Simulation summary

According to GGA-PBEsol, InGaAl3As5 (Cm) has a density of 4.460 g/cm³, a mean distance to the nearest neighbour of 2.470 Å, a lattice constant a of 21.14 Å, a lattice constant b of 4.071 Å, a lattice constant c of 5.756 Å and a β of the conventional cell of 105.8 °. According to GGA-PBE, tetragonal NbSe8Ta (P422, tetragonal) has a density of 6.455 g/cm³, a mean distance to the nearest neighbour of 2.601 Å, a lattice constant a of 5.997 Å, a lattice constant c of 6.479 Å, a mean distance from Ta to its 8 nearest neighbours of 2.691 Å and a mean distance from Nb to its 8 nearest neighbours of 2.695 Å. According to GGA-PBEsol, trigonal GeO8Si3 (P3m1, trigonal) has a density of 2.191 g/cm³, a mean distance to the nearest neighbour of 1.617 Å, a lattice constant a of 5.340 Å, a lattice constant c of 8.743 Å, a mean distance from Si to its 4 nearest neighbours of 1.614 Å and a mean distance from Ge to its 4 nearest neighbours of 1.705 Å. At the GGA-PBE level, trigonal titanium dioxide (P3221, trigonal) shows a density of 2.193 g/cm³, a mean distance to the nearest neighbour of 1.822 Å, a lattice constant a of 5.756 Å, a lattice constant c of 6.324 Å and a mean distance from Ti to its 4 nearest neighbours of 1.822 Å. Experimentally, TiO2 (α) has a density of 4.14 g/cm³. According to GGA-PBEsol, orthorhombic GeSi3Ti2V2 (Fmm2, orthorhombic) has a density of 5.271 g/cm³, a mean distance to the nearest neighbour of 2.583 Å, a lattice constant a of 5.645 Å, a lattice constant b of 8.098 Å, a lattice constant c of 9.772 Å and a mean distance from Ge to its 12 nearest neighbours of 2.716 Å. At the GGA-PBEsol level, rhombohedral BiFeO6RuTi (R3, rhombohedral) shows a density of 7.417 g/cm³, a mean distance to the nearest neighbour of 2.007 Å, a lattice constant a of 5.311 Å, a lattice constant c of 14.01 Å, a mean distance from Ru to its 6 nearest neighbours of 2.071 Å and a mean distance from Fe to its 6 nearest neighbours of 2.066 Å. According to GGA-PBEsol, antiperovskite Ca3OPb (Pm-3m, cubic) has a density of 5.144 g/cm³, a mean distance to the nearest neighbour of 2.601 Å, a lattice constant a of 4.804 Å and a mean distance from Ca to its 2 nearest neighbours of 2.402 Å. When it is measured, a = 4.847 Å (diffraction). At the GGA-PBEsol level, rhombohedral AlInO6Sc2 (R3, rhombohedral) shows a density of 4.917 g/cm³, a mean distance to the nearest neighbour of 1.979 Å, a lattice constant a of 5.236 Å, a lattice constant c of 13.98 Å, a mean distance from In to its 6 nearest neighbours of 2.194 Å and a mean distance from Al to its 6 nearest neighbours of 1.946 Å. At the GGA-PBEsol level, InGaO3 (R3c) shows a density of 6.981 g/cm³, a mean distance to the nearest neighbour of 1.979 Å, a lattice constant a of 5.268 Å, a lattice constant c of 13.81 Å and a mean distance from Ga to its 6 nearest neighbours of 2.025 Å. At the GGA-PBEsol level, trigonal Al4In4N12ScY3 (P3m1, trigonal) shows a density of 6.303 g/cm³, a mean distance to the nearest neighbour of 2.202 Å, a lattice constant a of 6.414 Å, a lattice constant c of 7.741 Å, a mean distance from Sc to its 6 nearest neighbours of 2.256 Å and a mean distance from Y to its 6 nearest neighbours of 2.325 Å. At the GGA-PBEsol level, corundum-type titanium(III) oxide shows a density of 4.687 g/cm³, a mean distance to the nearest neighbour of 1.999 Å, a lattice constant a of 5.042 Å, a lattice constant c of 13.88 Å and a mean distance from Ti to its 6 nearest neighbours of 2.027 Å. When it is measured, the density is 4.6 g/cm³ (hexagonal, theoretical density) and a = 5.155, c = 13.61 Å (corundum). According to GGA-PBEsol, ScInAl2O6 (Cm) has a density of 4.500 g/cm³, a mean distance to the nearest neighbour of 1.873 Å, a lattice constant a of 12.62 Å, a lattice constant b of 3.148 Å, a lattice constant c of 5.930 Å and a β of the conventional cell of 104.1 °. According to GGA-PBEsol, monoclinic CGe3Si6 (Cm, monoclinic) has a density of 3.535 g/cm³, a mean distance to the nearest neighbour of 2.200 Å, a lattice constant a of 12.41 Å, a lattice constant b of 3.758 Å, a lattice constant c of 9.218 Å and a β of the conventional cell of 119.5 °. At the GGA-PBE level, tetragonal KLaO6SnZr (I4/mmm, tetragonal) shows a density of 5.710 g/cm³, a mean distance to the nearest neighbour of 2.218 Å, a lattice constant a of 5.827 Å, a lattice constant c of 16.58 Å, a mean distance from Sn to its 6 nearest neighbours of 2.069 Å and a mean distance from Zr to its 6 nearest neighbours of 2.086 Å. According to GGA-PBEsol, monoclinic Pd2S2SeTe (Pc, monoclinic) has a density of 6.344 g/cm³, a mean distance to the nearest neighbour of 2.331 Å, a lattice constant a of 5.717 Å, a lattice constant b of 5.828 Å, a lattice constant c of 7.599 Å and a β of the conventional cell of 91.28 °. According to PBE+D3(BJ), monoclinic Ga2SSb2Se4Te (Pm, monoclinic) has a density of 5.914 g/cm³, a mean distance to the nearest neighbour of 2.621 Å, a lattice constant a of 6.771 Å, a lattice constant b of 3.834 Å, a lattice constant c of 9.558 Å and a β of the conventional cell of 103.7 °.